First-principles data

collapsed tetragonal Ca122 by PBE → density of states within about 0.4 eV of the Fermi level 0.621 states/eV per atom
SnPbSi6 (R3m) by MACE-MPA-0 (machine-learned potential) → formation energy 0.2 eV/atom
monoclinic SiC (silicon carbide) (Cm) by PBE → volume 11 Å³/atom [experiment: SiC (R3m): volume 10.33 Å³/atom (diffraction)]
orthorhombic vanadium tungsten nitride VWN₂ (Pmm2) by r2SCAN → density of states within about 0.4 eV of the Fermi level 0.445 states/eV per atom
α-quartz germania (P3₂21), aluminum substitutional on germanium (Al(Ge)), 11.1% Al-doped by PBEsol → lattice constant a 5.003 Å, lattice constant c 5.700 Å, mean distance from the doped site to its 4 nearest neighbours 1.765 Å, change in volume per atom 1.042 %
MgSiN2 (P3m1), (11-20) surface, 6.2 Å film by PBEsol → electron affinity 3.1 eV
rhombohedral gallium aluminum phosphide Ga₄AlP₅ (R3m), (11-20) slab, 7.7-Å-thick slab by vdW-DF-cx → electron affinity 4.1 eV
tetragonal YNi₂B₂C (yttrium nickel borocarbide) (I4/mmm), (100) slab, 7.0-Å-thick slab by PBEsol → work function 4.2 eV
Ta2O5 (Cmmm), (010) surface, 13.1 Å film by r2SCAN → surface energy 0.8 J/m2
MgPb (C2/m), (001) surface, 5.4 Å film by PBE → mean distance to the nearest neighbour 3.184 Å, distance between the film's outermost nuclei 3.224 Å, shortest distance between two atoms 3.184 Å
face-centered cubic ruthenium metal, (111) slab, 19.6-Å-thick slab by PBEsol → mean distance to the nearest neighbour 2.628 Å, distance between the film's outermost nuclei 17.26 Å, shortest distance between two atoms 2.585 Å
WS2 (P63/mmc), sheet, 2 layers by PBE+D3(BJ) → electron effective mass 0.60 m_e
Zr3S4Se2 (C2/m) by LDA (remark: doubtful: the gap is so narrow that the bands may be inverted) → electron effective mass 0.45 m_e
tetragonal rutile vanadium dioxide, (001) slab, 4.2-Å-thick slab by SevenNet-0 (machine-learned potential) → surface energy 1.4 J/m2
cubic SnMg₄SiO₈ (F-43m) by HSE06 → calculated widest gap near the Fermi level 5.030 eV, calculated gap between filled and empty levels 5.030 eV
PtSn₂S₄Se₂, antimony substitutional on selenium (Sb(Se)) in a sheet, 1 in every 6 substituted by RPBE → largest spin moment on one atom 0.281 μB
monoclinic Si₅C₂Ge₃ (Cm), boron substitutional on carbon (B(C)) (site 1 of 2), 1 in every 6 substituted by optB88-vdW → density of states within about 0.4 eV of the Fermi level 0.136 states/eV per atom
Ni2InBi (Pmn21), (100) surface, 4.0 Å film by PBEsol → work function 4.1 eV
TaMoN2 (P-3m1), C substituting for N, 5.56% C by MS2 → density of states within about 0.4 eV of the Fermi level 0.367 states/eV per atom
face-centered cubic iridium, (110) slab, 4.1-Å-thick slab by PBE → mean distance to the nearest neighbour 2.569 Å, distance between the film's outermost nuclei 2.513 Å, shortest distance between two atoms 2.513 Å
trigonal AlInPAs (P3m1), tellurium substitutional on arsenic (Te(As)), 1 in every 9 substituted by PBE → lattice constant a 4.127 Å, lattice constant c 6.852 Å, mean distance from the doped site to its 4 nearest neighbours 2.803 Å, change in volume per atom 1.589 %
trigonal hafnium zirconium chromium nitride HfZrCrN₃ (P3m1), neutral missing nitrogen atom (v(N)) (next to 3 Cr and 3 Hf), supercell size: 36 atoms by PBE → mean outward shift of the defect site's first shell of neighbours 0.027 Å, largest shift of a host atom 0.057 Å
rhombohedral lithium cadmium phosphide Li₄CdP₂ (R-3m) by HSE06@PBE → calculated band gap 1.3 eV
YAuGe (P63mc), (11-20) surface, 8.9 Å film by PBE (remark: doubtful) → density of states within about 0.2 eV of the Fermi level 0.282 states/eV per atom